revPBE run on B2 cesium bromide finished: elastic constant C33 = 22.3 GPa, elastic constant C44 = 1.8 GPa, elastic constant C66 = 1.8 GPa; vs measured: C44 7.5 GPa (CsCl type, single crystal, 298 K)
MS2 run on Be2C in Fm-3m finished: elastic constant C33 = 601 GPa, elastic constant C44 = 212 GPa, elastic constant C66 = 212 GPa
rVV10 run on LiAlSi2O6 in C2/c finished: elastic constant C33 = 261 GPa, elastic constant C44 = 95.1 GPa, elastic constant C66 = 70.9 GPa
vdW-DF2 run on wurtzite AlN in P63mc finished: elastic constant C33 = 368 GPa, elastic constant C44 = 117 GPa, elastic constant C66 = 133 GPa; vs measured: C33 395 GPa (hexagonal, single crystal, 298 K), C44 118 GPa, C66 131 GPa (single crystal, ultrasonic pulse-echo)
LDA run on hexagonal rhenium tetraboride in #194 finished: elastic constant C33 = 1077 GPa, elastic constant C44 = 195 GPa, elastic constant C66 = 236 GPa
HSE06+D3 run on sillenite bismuth silicon oxide finished: elastic constant C33 = 148 GPa, elastic constant C44 = 28.9 GPa, elastic constant C66 = 28.9 GPa; vs measured: C44 24.7 GPa
HSE06 run on rock-salt TaC in Fm-3m finished: elastic constant C33 = 801 GPa, elastic constant C44 = 202 GPa, elastic constant C66 = 202 GPa; vs measured: C44 190 GPa (B1, single crystal, neutron data)
vdW-DF-cx run on CaZn2 in Imma finished: elastic constant C33 = 74.4 GPa, elastic constant C44 = 23.6 GPa, elastic constant C66 = 17.9 GPa
vdW-DF3-opt2 run on sodium chloride finished: elastic constant C33 = 60.6 GPa, elastic constant C44 = 12.9 GPa, elastic constant C66 = 12.9 GPa; vs measured: C44 12.8 GPa (cubic, single crystal, 298 K, adiabatic), C66 12.8 GPa (single crystal)
optB86b-vdW run on rutile nickel fluoride finished: elastic constant C33 = 208 GPa, elastic constant C44 = 39.4 GPa, elastic constant C66 = 94.9 GPa; vs measured: C33 220.8 GPa (300 K, ultrasonic pulse superposition), C44 46.5 GPa (300 K, ultrasonic pulse superposition), C66 99.4 GPa (300 K, ultrasonic pulse superposition)
r2SCAN run on 413 MAX phase Ti4AlN3 finished: elastic constant C33 = 394 GPa, elastic constant C44 = 170 GPa, elastic constant C66 = 165 GPa
vdW-DF2 run on δ-tungsten carbide finished: elastic constant C33 = 835 GPa, elastic constant C44 = 251 GPa, elastic constant C66 = 209 GPa; vs measured: C33 972 GPa (single crystal, ultrasonic pulse-echo), C44 328 GPa (single crystal)
RPBE run on inyoite (CaB3O3(OH)5·4H2O) (remark: it relaxed far from the starting structure) finished: elastic constant C33 = 29.0 GPa, elastic constant C44 = 8.0 GPa, elastic constant C66 = 10.1 GPa
revPBE+D3 run on spinel ZnFe2O4 in Fd-3m finished: elastic constant C33 = 206 GPa, elastic constant C44 = 75.7 GPa, elastic constant C66 = 75.7 GPa; vs measured: C44 75.9 GPa (single crystal, 0 K, ultrasound velocity)
r2SCAN+D4 run on gadolinium gallium garnet (Gd3Ga5O12) finished: elastic constant C33 = 290 GPa, elastic constant C44 = 89.7 GPa, elastic constant C66 = 89.7 GPa; vs measured: C44 90.4 GPa (garnet, single crystal, 293 K)
PBEsol run on Bi2MnTe4 in R-3m finished: elastic constant C33 = 43.1 GPa, elastic constant C44 = 26.2 GPa, elastic constant C66 = 23.5 GPa
MS2 run on 312 MAX phase Ti3GeC2 finished: elastic constant C33 = 355 GPa, elastic constant C44 = 145 GPa, elastic constant C66 = 144 GPa
BLYP run on zincochromite (zinc chromite) finished: elastic constant C33 = 244 GPa, elastic constant C44 = 78.8 GPa, elastic constant C66 = 78.8 GPa
SCAN run on chalcopyrite silver gallium selenide in #122 finished: elastic constant C33 = 70.7 GPa, elastic constant C44 = 21.4 GPa, elastic constant C66 = 29.1 GPa; vs measured: C33 70.7 GPa (inelastic neutron scattering), C44 21.2 GPa (inelastic neutron scattering), C66 24.7 GPa (inelastic neutron scattering)
B3LYP run on chalcopyrite CdGeAs2 in I-42d finished: elastic constant C33 = 74.7 GPa, elastic constant C44 = 39.3 GPa, elastic constant C66 = 35.5 GPa; vs measured: C33 86.6 GPa (single crystal), C44 42.1 GPa (chalcopyrite, single crystal, 290 K, ultrasonic wave velocity), C66 40.8 GPa (chalcopyrite, single crystal, 290 K, ultrasonic wave velocity)
B3LYP run on Rh in Fm-3m finished: elastic constant C33 = 401 GPa, elastic constant C44 = 159 GPa, elastic constant C66 = 159 GPa; vs measured: C44 184 GPa (single crystal)
vdW-DF2 run on half-Heusler HfNiSn in F-43m finished: elastic constant C33 = 191 GPa, elastic constant C44 = 61.2 GPa, elastic constant C66 = 61.2 GPa
r2SCAN+rVV10 run on beta-lead fluoride finished: elastic constant C33 = 116 GPa, elastic constant C44 = 23.4 GPa, elastic constant C66 = 23.4 GPa; vs measured: C44 24.54 GPa (fluorite, single crystal)
r2SCAN run on alpha-silver gallium oxide finished: elastic constant C33 = 449 GPa, elastic constant C44 = 13.9 GPa, elastic constant C66 = 82.2 GPa
optB88-vdW run on Ag in Fm-3m finished: elastic constant C33 = 117 GPa, elastic constant C44 = 40.9 GPa, elastic constant C66 = 40.9 GPa; vs measured: C44 46 GPa (fcc, single crystal)
r2SCANh run on matlockite-type barium fluorochloride finished: elastic constant C33 = 65.6 GPa, elastic constant C44 = 21.3 GPa, elastic constant C66 = 24.7 GPa; vs measured: C33 65.6 GPa (sound velocities), C44 20.4 GPa (sound velocities), C66 23.8 GPa (sound velocities)
HSE06+D3 run on Bi12GeO20 in I23 finished: elastic constant C33 = 145 GPa, elastic constant C44 = 29.9 GPa, elastic constant C66 = 29.9 GPa; vs measured: C44 25.5 GPa (cubic, single crystal)
r2SCAN+D4 run on cubic iron monoaluminide in #221 finished: elastic constant C33 = 271 GPa, elastic constant C44 = 113 GPa, elastic constant C66 = 151 GPa
r2SCAN+U run on kagome-staircase nickel orthovanadate finished: elastic constant C33 = 237 GPa, elastic constant C44 = 64.5 GPa, elastic constant C66 = 68.8 GPa
HSEsol run on K2Ca(CO3)2 in R-3m finished: elastic constant C33 = 54.0 GPa, elastic constant C44 = 14.8 GPa, elastic constant C66 = 43.9 GPa
OFR2 run on HgTe in F-43m finished: elastic constant C33 = 52.0 GPa, elastic constant C44 = 19.8 GPa, elastic constant C66 = 19.8 GPa; vs measured: C44 21.1 GPa (zinc blende, 300 K)
revPBE run on cubic zirconium tungstate in #198 finished: elastic constant C33 = 127 GPa, elastic constant C44 = 28.0 GPa, elastic constant C66 = 28.0 GPa; vs measured: C44 27.4 GPa (alpha, cubic, 300 K, resonant ultrasound)